DFT results

orthorhombic CsRbCd$_2$SbAs (space group Amm2) by r2SCAN meta-GGA => volume 33.6 Å³/atom
rhombohedral LaClAt$_2$ (space group R3m), +3% (0001) biaxial strain by PET-MAD-S 1.6+D3(BJ) (machine-learned potential) => volume 41.4 Å³/atom
hexagonal LaNi$_2$In (space group P6$_3$/mmc) by GGA-PBEsol => volume 19.3 Å³/atom
ZrMnPt2 (space group P4/mmm) by PET-OMat-S (machine-learned potential) => volume 16.0 Å³/atom
trigonal Mn$_2$GeI$_6$ (space group P-31m) by r2SCAN+rVV10 => volume 34.3 Å³/atom
orthorhombic TiSSe (space group I2$_1$2$_1$2$_1$) by r2SCAN meta-GGA => volume 27.7 Å³/atom
trigonal HfSn$_4$Se$_{10}$ (space group P-3m1) by HSE06+D3 => volume 26.4 Å³/atom
full-Heusler FeCo$_2$Ga, under an applied pressure of 3 GPa by BEEF-vdW => volume 11.6 Å³/atom [observed: FeCo2Ga (Fm-3m) at ambient pressure: volume = 11.80 Å³/atom (diffraction)]